{"compound": "SrAl₂Bi₂", "space_group": "R3̄m, no. 166", "method": "HSE06+D3", "cell volume per atom [Å³/atom]": 30.3}
{"compound": "RhH3", "space_group": "P4/nmm", "method": "r²SCAN", "cell volume per atom [Å³/atom]": 7.3}
{"compound": "cubic SrTiO3", "space_group": "Pm-3m", "method": "r²SCANh", "cell volume per atom [Å³/atom]": 11.8, "measured": "volume = 11.91 Å³/atom (diffraction)"}
{"compound": "Be₂Si", "space_group": "Fm3̄m, no. 225", "system": "no spin", "method": "r²SCAN", "cell volume per atom [Å³/atom]": 12.3}